Calculated properties

[r2SCAN] ScTa4C4 [C2/m]: bulk modulus = 254 GPa
[HSE06] α-quartz GeO2 [P3121]: energy of formation = -1.68 eV/atom; vs experiment: formation enthalpy = -550 kJ/mol (298 K, thermochemical tables)
[an independent-particle absorption spectrum (r2SCAN+U, shifted to HSE06's gap)] La2MgMnO6 [R-3, No. 148], gap: HSE06, wavelength: 193, thickness: 500: computed height of the onset of absorption above the band gap = 0.26 eV, refractive index at 193 nm = 2.58, birefringence at 193 nm = 0.146
[G₀W₀@r2SCAN] Ca3RhC4 [Immm, No. 71], start: r²SCAN: lifetime of electrons at 2 eV by G0W0 = 2.72 fs, inelastic mean free path of electrons at 2 eV by G0W0 = 0.8 nm, lifetime of holes at 2 eV by G0W0 = 4.3 fs, inelastic mean free path of holes at 2 eV by G0W0 = 1.3 nm, inelastic mean free path of electrons at 5 eV by G0W0 = 0.5 nm
[r2SCAN+U] Zn2Al3CrO8 [R-3m, No. 166]: volume = 9.7 Å³/atom
[r2SCAN, for the best-conducting or the mean polarisation] TaTe5 [Cmcm, No. 63], wavelength: 633, thickness: 10 (remark: above a zero of ε1 at 1.93 eV that is too damped to count): energy of the lowest plasmon for the best-conducting or the mean polarisation = 17.56 eV
[perturbation theory (r2SCAN)] ZnGaAlO4 [Imma, No. 74]: electronic permittivity, as AMSET was given it = 3.5
[r2SCAN] (311)-oriented Nb2CuAl3 surface [P4332, No. 212]: surface energy = 2.33 J/m2